At the HSE06, as a correction to r2SCAN+rVV10 level, the (11-20) surface of BiMg2FeO6 (space group R3) (remark: from the mean of two faces 0.3 eV apart; a learned potential puts a cut that couldn't be used 0.22 J/m² lower) shows a HSE06 ionization potential of 7.26 eV and a HSE06 electron affinity of the most stable surface of 4.73 eV.

According to DD-r2SCANH with spin-orbit coupling, KLaGeSe4 (space group P21) has a calculated VBM–CBM gap of 3.00 eV.

According to PBEsol, trinickel boride (Ni3B) (space group Pnma) has a total magnetic moment per atom of 0.00 μ_B/atom.

At the r2SCAN level, TiCu3Al2 (space group P6_3/mmc) shows a total magnetic moment per atom of 0.00 μ_B/atom.

At the HSE06 level, AlSb2Te2Cl4 (space group P-1) shows a calculated direct band gap of 1.42 eV.

According to the study of a defect (r2SCAN+rVV10, against HSE06's band edges, with one trapped carrier's self-interaction removed), As replacing Te in Cd4Te3Se (space group P-43m) has a formation energy of the defect with the Fermi level at mid-gap, under growth conditions that favour it of 0.55 eV.

According to r2SCAN, the (100) surface of Sr3InO (space group Pm-3m) has an adsorption energy of intact N2 (r²SCAN) of -0.95 eV.

According to r2SCAN+rVV10, Al2BiAs (space group I-42d) has a calculated direct band gap of 1.21 eV.

According to r2SCAN, the (111) surface of Mn11Pd21 (space group P4/mmm) (remark: on the MnPd3 side of (111), S next to Mn and Pd, H to Pd) has a r2SCAN final-state (FS) energy of H2S split into neighbouring adsorbates of -1.54 eV.

At the r2SCAN level, the (101) surface of MnFe14Al (space group Cmmm) shows a surface formation energy of 2.48 J/m².

According to r2SCAN, the (105) surface of Fe3Co2 (space group I4/mmm) has a work function Φ of 4.91 eV.

According to HSE06, CaY2O4 (space group Fd-3m) has a calculated direct band gap of 5.93 eV and a calculated energy gap including spin-orbit interaction of 5.81 eV.

At the HSE06 level, CdSb-type zinc monoarsenide shows a calculated direct band gap of 1.38 eV and a calculated energy gap including spin-orbit interaction of 0.91 eV. In experiments on it, the band gap is 0.9 eV (diffuse reflectance).

At the r2SCAN level, the (001) surface of Tb2Ir2Ga (space group C2/c) shows a surface formation energy of 1.47 J/m².

At the r2SCAN level, BaGd2Se6 (space group Immm) shows a volume of 28.5 Å³/atom.

At the r2SCAN level, the (11-26) surface of Mg2ScSbO6 (space group R3) shows a surface formation energy of 1.76 J/m².

At the r2SCAN with the RPA's correction level, a neutral Co vacancy in Heusler Co2MnSi (space group Fm-3m) shows a V_Co formation energy (RPA-corrected) of 1.03 eV.

According to r2SCAN, the (100) surface of fcc aluminium has a surface formation energy of 1.09 J/m². In experiments on Al (Fm-3m), the mean surface energy is 1.08 J/m² (polycrystal).

At the r2SCAN level, Sr2Zr3O8 (space group C2/m) shows a bulk modulus K of 115 GPa.

According to r2SCAN, the (110) surface of TaNi (space group Cmcm) (no spin) has a surface formation energy of 2.69 J/m².

At the HSE06 level, CaBi2Se4 (space group R-3m) shows a calculated direct band gap of 1.81 eV, a calculated energy gap including spin-orbit interaction of 1.06 eV, a crystal density of 6.04 g cm⁻³ and a decomposition energy (negative if stable) of 16 meV atom⁻¹.

According to HSE06, La2SnO5 (space group Pnma) has a total magnetic moment per atom of 0.00 μ_B/atom.

At the r2SCAN level, the (111) surface of Hf2OsRh (space group Fm-3m) shows a surface formation energy of 2.19 J/m².

According to HSE06, Ca6ZrO8 (space group Fm-3m) has an E_form of -3.14 eV/atom.

According to r2SCAN+rVV10, Ca4LaTe5 (space group I4/mmm) has a volume of 32.4 Å³/atom.

At the r2SCAN level, Nb4MoSb4 (space group I4/m) shows a bulk modulus K of 93 GPa.

At the r2SCAN level, Ag2CdGeTe4 (space group I-4) shows a bulk modulus K of 43 GPa.

At the HSE06 level, α-anhydrous magnesium sulfate shows a calculated direct band gap of 7.93 eV.

At the r2SCAN level, MnIrSi (space group Pnma) shows a bulk modulus K of 181 GPa.

According to r2SCAN, Ni5O6 (space group C2/m) has a calculated direct band gap of 0.29 eV.

At the G0W0 from r2SCAN (with r2SCAN's spin-orbit coupling added) level, YSb3S6 (space group P2_1/m) shows a calculated G0W0+SOC direct band gap of 1.64 eV and a calculated minimum direct gap minus fundamental gap from G0W0 with spin-orbit coupling of 0.00 eV.

According to r2SCAN, the (311) surface of C15 CaAl2 has a surface formation energy of 0.98 J/m².